Formula & Symmetry & Case & experiment & Method & Volume [Å³ per atom] \\
\hline
V3CP & Cmcm & +1% biaxial strain in the (001) plane & - & r2SCAN & 11.3 \\
Pt-Al compound Pt$_2$Al$_3$ & P-3m1 & - & - & PBEsol & 15.9 \\
platinum nickel germanide (Pt$_2$Ni$_3$Ge$_4$) & P3m1 & - & - & PBEsol & 14.5 \\
lutetium tungsten oxide (LuWO$_4$) & C2/c & - & - & PBEsol & 11.6 \\
Cr-Pt-Al compound CrPt$_6$Al & P4/mmm & - & - & r2SCAN & 14.8 \\
W-Pd compound WPd$_3$ & Pm-3n & - & - & PBEsol & 14.9 \\
W-Rh-Ni compound WRhNi$_2$ & I4/mmm & - & - & PET-OMat-S (machine-learned potential) & 12.8 \\
Ni-Ag-Cu-Ga compound Ni$_3$AgCuGa$_3$ & Pmm2 & under 4 GPa pressure & - & PBEsol & 12.6 \\
Ir-Pt-Cu-Al compound IrPtCu$_3$Al$_5$ & P4mm & - & - & BEEF-vdW & 13.9 \\
Ta-Au-Ni compound Ta$_2$Au$_9$Ni & P4/mmm & - & - & SevenNet-0 (machine-learned potential) & 17.4 \\
Au-Mg-Bi compound AuMgBi & P3m1 & - & - & MACE-MPA-0 (machine-learned potential) & 24.1 \\
Y-Ag-In compound Y$_2$Ag$_4$In$_3$ & P-3m1 & - & - & SevenNet-l3i5 (machine-learned potential) & 22.3 \\
Rh-Ni compound Rh$_4$Ni$_3$ & Cm & under 2.5 GPa pressure & - & SevenNet-0 (machine-learned potential) & 12.9 \\
strontium ruthenium oxide (SrRu$_2$O$_6$) & P6$_3$/mcm & - & - & MACE-MPA-0 (machine-learned potential) & 14.7 \\
calcium palladium platinum germanide (CaPdPtGe$_2$) & I-4m2 & - & - & r2SCAN & 18.8 \\
C$_6$H$_4$F$_8$N$_2$O$_6$ & P-1 & - & volume = 11.69 Å³/atom (293 K, diffraction) & rVV10 & 10.5 \\